Calculated properties

GGA-PBE predicts that AlInO3 (C2/m) has a cell volume per atom of 12.2 Å^3/atom. HSEsol predicts that the AlZnScO4 (11-20) surface (R3m) (6.5 Å film) has an electron affinity χ of 2.36 eV. HSE06 hybrid DFT predicts that magnesium chloride (MgCl2) (Pmma) has a calculated E_gap of 5.82 eV. As measured, MgCl2 (R-3m) has a band gap of 7.5 eV (estimated from Cl K X-ray emission and absorption spectra). PW91+SOC predicts that substitutional Hf on the Sc site (Hf(Sc)) in TiScC2 (R-3m) (25% Hf) has a D(E) averaged from about 0.4 eV below to about 0.4 eV above EF of 0.352 states/eV per atom. GGA-PBEsol gives the Ti3CN2 (100) surface (C2/m) (4.5 Å film) a D(E) averaged from about 0.2 eV below to about 0.2 eV above EF of 0.442 states/eV per atom. GGA-PBEsol predicts that Zr2BiNaO6 (C2/m) has a conduction-band effective mass of 1.54 m_0. optB88-vdW predicts that an ultrathin sheet of SnTiSe4 (Pmn2_1) (2 layers) has a cleavage energy Ecl of 0.38 J m-2. PET-OMAD-S (machine-learned potential) gives the VTi3CN (100) surface (Imm2) (4.1 Å film) a surface formation energy of 2.20 J m-2. r2SCAN meta-GGA gives LaZn3Pb2 (P6/mmm) an a-axis length of 5.946 Å, a unit cell dimension c of 4.707 Å, a ρ_calc of 8.634 g/cm3, a mean nearest-neighbour distance of 3.000 Å and an average bond length from Pb to its 6 closest atoms of 2.913 Å. r2SCAN meta-GGA predicts that neutral interstitial In (In(i)) in Al2GaInSe6 (R3) (30-atom cell, from the pure elements) (remark: doubtful) has an E_f of 1.88 eV. GGA-PBEsol predicts that the Nb2TaC3 (001) surface (I4/mmm) (13.4 Å film) has an electron work function of 3.63 eV. PW91 predicts that the hcp cobalt (0001) surface (6.0 Å film) has a D(E) averaged from about 0.2 eV below to about 0.2 eV above EF of 1.246 states/eV per atom, a spin polarisation near the Fermi level of -74.89 % and a maximum site-projected spin moment of 1.654 μB. GGA-PBE predicts that substitutional Bi on the Ca site (Bi(Ca)) in cesium calcium chloride (CsCaCl3) (Cmmm) (under -1.5% of biaxial strain in the (110) plane (on the ordered crystal's own axes), 1 in 6) has a total spin moment per cell of 1 μB and a maximum site-projected spin moment of 0.279 μB. vdW-DF2 gives Mo2Fe (Fmmm) (remark: doubtful: it includes the strain energy of another functional's geometry) an E_f of 0.12 eV atom⁻¹. PBE+D3(BJ) gives Sc2Bi2S3Te3 (Cm) a conduction-band effective mass of 0.50 m_0. GGA-PBEsol gives the (100) surface of Sn2SiGe3 (Imm2) (8.3 Å film, hydrogen-capped) an electron affinity χ of 3.96 eV. GGA-PBEsol gives zirconium titanate (ZrTiO4) (Cm) an a-axis length of 12.66 Å, a cell length b of 3.894 Å, a unit cell dimension c of 9.007 Å and a lattice angle β of the conventional cell of 134.5 degrees. GGA-PBE gives a (110) film of MgSiN2 (about 10 Å thick (on the ordered crystal's own axes), with Hg for the outermost Mg) an ionisation energy of 5.57 eV. GGA-PBEsol gives rutile ruthenium dioxide a D(E) averaged from about 0.2 eV below to about 0.2 eV above EF of 0.584 states/eV per atom. DFT-LDA gives a slab model of the (110) surface of iron (Fe) (about 14 Å thick, with Cu for the outermost Fe) a net magnetization of 1.52 μB/atom. PBE+D3 gives a sheet of Al2SeS (P63mc) (3 layers) (remark: doubtful) an electron affinity χ of 4.12 eV. PBE+D3(BJ) predicts that gallium(II) sulfide (GaS) (R-3m) has a cell volume per atom of 21.5 Å^3/atom. In the lab, GaS (P63/mmc) shows a volume of 21.57 Å³/atom (diffraction). GGA-PBEsol predicts that the (010) surface of AgCuSnSe3 (Cm) (8.3 Å film) has an ionisation energy of 5.16 eV. GGA-PBE gives a neutral Nb antisite on the Ta site (Nb(Ta)) in NbTa2Si6 (C222) (36-atom cell, from the pure elements) an E_f of -0.26 eV.